face-centered cubic Pt
functional: GGA-PBE
volume: 15.6 Å³/atom
lab value: volume 15.08 Å³/atom (diffraction)

IrAu in Pm-3m
functional: LDA
remark: doubtful
volume: 15.2 Å³/atom

Cd3B2Ge3C2 in P-6m2, #187
functional: GGA-PBEsol
density of states within about 0.2 eV of the Fermi level: 0.326 states/eV per atom

CdSnMg2O4 in Imm2
functional: mBJ
hole mass (harmonic mean over directions): 0.534 m_e

rutile TiO2 in P42/mnm, #136
functional: PET-MAD-S 1.6 (machine-learned potential)
volume: 10.4 Å³/atom
lab value: volume 10.41 Å³/atom (diffraction)

barium palladium oxide BaPdO2 in P4/mmm, #123
functional: GGA-PBE
remark: doubtful
volume: 16.5 Å³/atom

monoclinic InSe in C2/m
functional: LDA
theoretical band gap: 0.42 eV
lab value: InSe (phase not stated): band gap 1.23 eV (single crystal, 298 K, indirect)

intermetallic Tb2Co2In in P4/mbm, #127
functional: GGA-PBE
energy of formation: -0.28 eV/atom